Calculated properties

GGA-PBE gives Co$_{9}$NbTaTi in #99 (-1% equibiaxial strain in (001)) a N(E) within ~0.4 eV of E$_{F}$ of 1.175 states/eV per atom, a strain energy per atom of 2.910 meV atom⁻¹ and an average in-plane stress (tensile positive) of -3.771 GPa.

r²SCAN gives AlAuCu$_{2}$ in #225 (pressure: 5 GPa) a N(E) within ~0.2 eV of E$_{F}$ of 0.242 states/eV per atom and a ⟨v$_{F}$⟩ of 13.17 10⁵ m/s.

PBEsol+D3(BJ) gives MgSiN2 in P3m1 a calculated lowest direct band-gap energy E$_{dir}$ of 1.545 eV. As measured, MgSiN2 (Pna21) has a smallest direct gap of 6.35 eV (film, optical transmittance).

r2SCAN+rVV10 gives PbHgSe2 in P3m1 an average volume per atom of 33 Å³/atom.

GW (G0W0 from PBE) predicts that alpha-quartz silica has a calculated band gap of 8.7 eV. Experimentally, SiO2 (P3221) has a band gap of 8.6 eV (XPS valence edge plus core-level electron energy loss onset).

optB86b-vdW gives ordered Ba$_{0.5}$Sr$_{0.5}$TiO$_{3}$ in #8 (under +3% shear between [100] and [010]) (remark: doubtful) a harmonic mean of the directional hole effective masses of 1.238 m0.

GW (G0W0 from PBE) gives K2PtBr6 in Fm-3m (at 2 GPa) a calculated lowest direct band-gap energy E$_{dir}$ of 2.303 eV.

GGA-PBEsol predicts that a two-dimensional crystal of antimony oxysulfide (Sb$_{2}$OS$_{2}$) (ΔL/L$_{0}$ = +4.8% along the in-plane direction orthogonal to a shortest lattice vector, other dimensions clamped) has a calculated band gap of 2.0 eV.

GGA-PBEsol predicts that Ni$_{3}$CdCs$_{4}$F$_{12}$ in #166 (+3.6% equibiaxial strain in (0001)) has an average volume per atom of 17 Å³/atom. In experiments on unstrained Ni3CdCs4F12 (R-3m), the volume is 16.70 Å³/atom (diffraction).

LDA gives TaBiPb$_{2}$O$_{6}$ in #87 a lowest zone-center optical phonon frequency (negative if imaginary) of -132.4 1/cm.

GGA-PBE gives BaLi$_{2}$Si$_{4}$ in #46 a lowest zone-center optical phonon frequency (negative if imaginary) of -47.94 1/cm.

r²SCAN predicts that Mn$_{2}$V$_{3}$Sr$_{5}$O$_{15}$ in #164 has a magnetization M of 0.4 μ_B/atom.

GGA-PBE predicts that Al$_{2}$InSc$_{3}$N$_{6}$ in #99 (-0.8% equibiaxial strain in (001)) has an average volume per atom of 11 Å³/atom.

PBE+D3(BJ) predicts that MoSSe in #187 (+0.75% equibiaxial strain in (0001)) has an out-of-plane strain ε$_{⊥}$ for the (0001) orientation of -0.274 %.

GGA-PBE predicts that sodium cobalt oxide (NaCoO$_{2}$) in #59 (remark: doubtful) has a largest local magnetic moment (spin contribution) of 0.626 Bohr magnetons.

GGA-PBE gives ordered Ga$_{0.8}$Al$_{0.2}$Sb$_{0.2}$As$_{0.8}$ in #160 an enthalpy of formation of -0.3 eV per atom.

GGA-PBE predicts that Ni$_{5}$FeO$_{6}$ in #12 ((001) plane strained biaxially by +2%, remaining dimensions unchanged) (remark: not the ground state) has an average nearest-neighbour interatomic distance of 2.116 Å, a shortest Fe–neighbor distance in the first coordination shell of 2.087 Å and a longest Fe bond length in the first coordination shell of 2.176 Å.

GW (G0W0 from PBE) predicts that ordered Mg$_{0.75}$Zn$_{0.25}$O in #65 (+2.4% equibiaxial strain in (001)) has a calculated band gap of 5.1 eV.

SCAN gives Pb2ZrTiO6 in P4mm (-2% uniaxial strain along [110]) an average volume per atom of 14 Å³/atom.

r²SCAN predicts that NaReO4 in I41/a (on the lattice of AgReO4) has a harmonic mean of the directional hole effective masses of 3.036 m0, an isotropic shear modulus μ (Hill approximation) of 15.19 GPa, a polycrystalline Young's modulus (Hill) of 39.11 GPa, an elastic constant C$_{11}$ of 53.84 GPa and an elastic constant C$_{12}$ of 11.66 GPa.

HSE06@PBE gives aluminum niobate (AlNbO$_{4}$) in #115 (pressure: 10 GPa) a calculated lowest direct band-gap energy E$_{dir}$ of 4.421 eV.

HSE06@PBE gives HfSi3C4 in P3m1 (at 20 GPa) a calculated lowest direct band-gap energy E$_{dir}$ of 2.070 eV.

PET-OMAD-S (machine-learned potential) predicts that In$_{4}$Au in #68 (remark: without LO-TO splitting) has a highest phonon wavenumber at q = 0 (without LO–TO splitting) of 141 1/cm.

PBE+D3(BJ) gives cesium hydride (CsH) in #221 a calculated lowest direct band-gap energy E$_{dir}$ of 2.710 eV. When CsH (Fm-3m) is measured, the band gap is 4.4 eV (at zero pressure).